1. monoclinic NbWSe4 (Cm), two-dimensional (2D) nanosheet, 2 ML: PBE+D3(BJ) cleavage energy E_cl 0.65 J/m²
2. orthorhombic ordered NbAs0.5P0.5 (Imm2): PET-MAD-S 1.6 (machine-learned potential) (remark: without LO-TO splitting) maximum zone-center phonon frequency (no LO-TO splitting) 346 cm⁻¹
3. ilmenite-type zinc metastannate (R-3): DFT (PBEsol) theoretical bandgap 1.39 eV [experimental value: optical gap 3.7 eV (at an unstated temperature, by optical absorption)]
4. Sn5Sb (Cm): rev-vdW-DF2 (remark: doubtful: it includes the strain energy of another functional's geometry) ΔE_f 0.05 eV/atom
5. trigonal B2S2Te (P-3m1), two-dimensional (2D) nanosheet, layer number N = 1: PBE+D3(BJ) average nearest-neighbor distance ⟨d_NN⟩ 2.050 angstrom, separation of the outermost nuclei along the surface normal 6.471 angstrom, lattice parameter along the a axis 3.103 angstrom
6. Nb2Cr2CN (P21/m), (010) surface, 9.1 Å film: DFT (PBEsol) average nearest-neighbor distance ⟨d_NN⟩ 2.014 angstrom, distance between the top and bottom atomic planes of the slab 7.762 angstrom, shortest interatomic contact 1.898 angstrom
7. romarchite (tin monoxide), two-dimensional (2D) nanosheet, 3 ML: PBE+D3(BJ) average nearest-neighbor distance ⟨d_NN⟩ 2.247 angstrom, separation of the outermost nuclei along the surface normal 11.91 angstrom, avg. interlayer spacing 4.782 angstrom
8. SnGeSe4 (C2/m), sheet, 1 layer: PBEsol+D3(BJ) electron affinity 5.38 eV
9. monoclinic Ag3Cu3Sn2 (Pm): AM05 (remark: doubtful: it includes the strain energy of another functional's geometry) ΔE_f 0.01 eV/atom
10. cubic AgLiS (F-43m): PBE+D3 volume per atom 17.2 Å³/atom
11. Sb2Se2Te, As-for-Te substitution in a sheet, 1 of 7 replaced: DFT (PBE) energy of substitution 0.98 eV
12. rhombohedral ordered PdTe0.25S1.75 (R3): PET-OMat-S (machine-learned potential) ΔE_f -0.21 eV/atom
13. K (Im-3m), (111) surface, 12.0 Å film: DFT (PBEsol) surface energy γ 0.15 J/m² [experimental value: K (Im-3m): mean surface energy 0.12 J/m²]
14. trigonal calcium nitride hydride (Ca2NH) (P-3m1), (10-10)-oriented surface, d_slab = 9.0 Å: HSE06@PBE ionization potential (IP) 3.18 eV
15. monoclinic NaSn2 (C2/m), In-for-Sn substitution (site 2 of 5), 1 of 16 replaced: DFT (LDA) density of electronic states g(E) within roughly 0.4 eV on either side of the Fermi level 0.208 states/eV per atom
16. BaSrBi5Sb (P4/mmm): MACE-MPA-0 (machine-learned potential) (remark: doubtful: the cell and its end members may not have kept one structure) ΔE_mix vs. P4/mmm BaSrBi6 and P4/mmm BaSrSb6 -1.973 meV per atom